Calculated properties

PbI2, sheet
functional: DFT (r2SCAN)
E_vac − E_CBM: 3.76 eV

TaCoCr [P3m1]
functional: DFT (PBE)
formation energy per atom: 0.18 eV atom⁻¹

Ru3NiSi8 [Pmmm]
functional: DFT (PBE)
theoretical energy gap: 0.00 eV

ScInSi2O7 [C2]
functional: SevenNet-l3i5 (machine-learned potential)
formation energy per atom: -2.70 eV atom⁻¹

w-BN [P63mc], +3% biaxial strain in the (0001) plane
functional: DFT (PBEsol)
V/N: 6.2 Å3/atom
experimental value: unstrained BN (F-43m): volume 5.91 Å³/atom (diffraction)

GeSb2Se2Te2, sheet, +0.75% uniaxial strain along a shortest lattice vector
functional: hybrid DFT (HSE06)
remark: doubtful: the step to a band edge, which was taken from another method's bands, may not hold here
E_vac − E_CBM: 4.97 eV

CuAl2 [P-3m1]
functional: PET-OMat-S (machine-learned potential)
remark: without LO-TO splitting
top zone-centre optical mode: 340 cm⁻¹

MnFe4 [I4/mmm], biaxially strained by +2% in the (001) plane
functional: DFT (PBE)
remark: doubtful
length of lattice vector a: 2.495 Å
c-axis lattice parameter: 18.66 Å
mass density: 7.957 g/cm³
nearest-neighbor distance averaged over all atoms: 2.495 Å
shortest Mn–X distance (X in the first shell): 2.495 Å
d_max from Mn to its first coordination shell: 2.495 Å